Crystal  Space group  Case  Theory  Remark  Result  lab value
Ru2CuNi  P3m1  on the lattice of Ru2IrNi  DFT (PBEsol)  -  DOS near E<sub>F</sub> (about ±0.2 eV) 1.122 states/eV per atom; average band velocity magnitude at E<sub>F</sub> 3.058 10⁵ m/s; polarization-averaged intraband plasma energy 5.323 eV; Drude ħω_p (ab-plane component) 5.650 eV; intraband plasma energy for polarisation parallel to the c axis 4.598 eV; direction-averaged resistivity scaling figure of merit (ρ<sub>0λ</sub>) 7.340 10⁻¹⁶ Ω m²  -
ThCr2Si2-type BaPd<sub>2</sub>As<sub>2</sub>  I4/mmm  -  DFT (PBEsol)  -  lowest q = 0 optical phonon frequency ν<sub>opt</sub> (minus sign if imaginary) -32.72 cm⁻¹  -
HfNbCN  P3m1  -  DFT-LDA  -  computed bandgap 0.00 eV  -
Na<sub>2</sub>PtH<sub>4</sub>  I4/mmm  under biaxial strain of +2% in the (001) plane, other dimensions fixed  DFT (PBEsol)  -  strain energy E<sub>s</sub> 1.480 meV/atom; mean in-plane normal stress in the tension-positive convention 1.133 GPa  -
GaAl<sub>2</sub>P<sub>2</sub>As  P3m1  -  DFT (PBEsol)  -  lowest q = 0 optical phonon frequency ν<sub>opt</sub> (minus sign if imaginary) 68.82 cm⁻¹; average κ<sub>L</sub> at 300 K 36.57 W m⁻¹ K⁻¹; κ<sub>lat</sub> ⊥ c at 300 K 41.98 W m⁻¹ K⁻¹; κ<sub>L</sub>,c(300 K) 25.75 W m⁻¹ K⁻¹; Tr(κ<sub>L</sub>)/3 at 300 K with zero isotopic mass variance 37.01 W m⁻¹ K⁻¹  -
AlCu  P3m1  -  DFT (r2SCAN)  -  atomic volume 13.5 Å3/atom  AlCu (C2/m): volume = 14.03 Å³/atom (diffraction)
ordered Hf<sub>0.5</sub>Zr<sub>0.5</sub>N  P4/mmm  -  DFT (PBEsol)  without LO-TO splitting  highest phonon wavenumber at q = 0 (without LO–TO splitting) 519 cm⁻¹  -
Ti<sub>2</sub>AlC MAX phase  -  ε<sub>biax</sub> = -1% in the (0001) plane  DFT (r2SCAN)  -  DOS near E<sub>F</sub> (about ±0.2 eV) 0.329 states/eV per atom; strain energy E<sub>s</sub> 3.243 meV/atom; mean in-plane normal stress in the tension-positive convention -3.763 GPa  -